Computed values

trigonal Hf3Nb3Al2C4 [P-3m1, trigonal], uniaxially strained by +1.5% along [0001], zero transverse strain / GGA-PBE / electronic density of states near the Fermi level (within about 0.4 eV): 0.318 states/eV per atom / E_strain: 2.724 meV/atom / applied uniaxial stress (σ > 0 for tension): 4.465 GPa
trigonal Pb2NiSe2Te [P3m1, trigonal] / r²SCAN / electronic density of states near the Fermi level (within about 0.2 eV): 0.509 states/eV per atom
WTaTe4, sheet / GGA-PBE / electronic density of states near the Fermi level (within about 0.2 eV): 0.298 states/eV per atom
zinc-blende gallium antimonide / PBE+rVV10L / bulk modulus: 47 GPa [expt.: bulk modulus 57 GPa (zincblende)]
monoclinic HfZrS2Se2 [Cm, monoclinic], +0.75% [001] uniaxial strain / GGA-PBE / calculated energy band gap: 0.50 eV
rhombohedral Nb2FePt3 [R-3m, rhombohedral] / MACE-MPA-0 (machine-learned potential) (remark: not the ground state) / C44: 97.30 GPa / Poisson's ratio from the Hill-averaged bulk and shear moduli: 0.283 / polycrystalline longitudinal elastic wave velocity vl: 4.973 km/s / transverse wave speed cT in a polycrystalline solid: 2.734 km/s / Debye characteristic temperature from elastic data: 360.1 K
cubic YSn3, constrained to the YPb3 lattice / DFT-LDA / mean nearest-neighbor separation: 3.366 Å / average Sn-site bond length (12 nearest neighbors): 3.366 Å
tetragonal strontium magnesium tungstate (Sr2MgWO6) [I4/m, tetragonal], under biaxial strain of -3% in the (001) plane / GGA-PBE (remark: without LO-TO splitting) / maximum zone-center phonon frequency (no LO-TO splitting): 841 1/cm [expt.: unstrained Sr2MgWO6 (I4/m): highest zone-centre phonon 857 cm⁻¹ (powder, Raman)]
rock-salt indium arsenide / GGA-PBEsol / C44: 17.81 GPa / Poisson's ratio from the Hill-averaged bulk and shear moduli: 0.317 / polycrystalline longitudinal elastic wave velocity vl: 4.026 km/s / transverse wave speed cT in a polycrystalline solid: 2.085 km/s / Debye characteristic temperature from elastic data: 246.0 K [expt.: InAs (F-43m): Poisson's ratio 0.28 (polycrystal), longitudinal speed of sound 4.2 km/s, transverse speed of sound 2.35 km/s; InAs (sphalerite, F-43m): Debye temperature 249 K]
monoclinic ScGa2PO7 [Cm, monoclinic], -1.5% [010] uniaxial strain / DFT-LDA / me*: 0.47 m_e
HfZrGe2O8 [I-4] / GGA-PBEsol / heat of formation: -2.72 eV per atom
orthorhombic RuNbO4 [Cmmm, orthorhombic], +1.5% shear, axes [001] and [010] / GGA-PBE / calculated energy band gap: 0.00 eV
tetragonal Sr2Cu3O4Cl2 [I4/mmm, tetragonal] / DFT-LDA / heat of formation: -1.75 eV per atom
ScIn2GaN4 [Cm], -1.5% biaxial strain in the (001) plane / GGA-PBEsol / volume per atom: 13.9 Å^3/atom
A-site-ordered spinel CuGaCr4S8, -1% [111] uniaxial strain / MACE-MPA-0 (machine-learned potential) / volume per atom: 17.7 Å^3/atom
MgZn3S4 [P3m1], +3% biaxial strain in the (0001) plane, other dimensions held / MS2 / calculated direct band gap: 2.586 eV [expt.: Zn0.75Mg0.25S (alloy, P63mc): band gap 3.95 eV (film, 300 K, optical transmission)]
GaAl5PAs5 [Cm], on the lattice of InAl5PAs5 / DFT-LDA / hole effective mass (harmonic mean over directions): 0.196 m_e
beta-tin nitride [P63/m, hexagonal] / PET-OMAD-S (machine-learned potential) / C11: 151.1 GPa / C12: 108.9 GPa / C13: 68.72 GPa / C33: 238.0 GPa / C44: -15.67 GPa
hexagonal Mg2Pt [P6222, hexagonal], under biaxial strain of +2% in the (10-10) plane, other dimensions fixed / r²SCAN / mean nearest-neighbor separation: 2.747 Å / shortest Mg–neighbor distance in the first coordination shell: 2.717 Å / first-shell Mg bond distance (max.): 3.621 Å
MoSTe [R3m], +2.4% biaxial strain in the (0001) plane, other dimensions held / PBE+D3(BJ) (remark: without LO-TO splitting) / maximum zone-center phonon frequency (no LO-TO splitting): 398 1/cm
tetragonal Sc2MnAlO6 [P4/mmm, tetragonal] / DFT-LDA (remark: doubtful) / Fermi-level density of states: 0.300 states/eV per atom / largest atomic spin magnetic moment: 1.986 μB
tetragonal Ga2PAs [P-4m2, tetragonal] / DFT-LDA / calculated energy band gap: 1.03 eV [expt.: GaP0.5As0.5 (alloy, F-43m): band gap 2.05 eV]
tetragonal Ba2NbSnO6 [P4/mmm, tetragonal] / SevenNet-l3i5 (machine-learned potential) (remark: without LO-TO splitting) / maximum zone-center phonon frequency (no LO-TO splitting): 541 1/cm
orthorhombic WMoIrPt [Pmm2, orthorhombic] / SevenNet-0 (machine-learned potential) / heat of formation: -0.40 eV per atom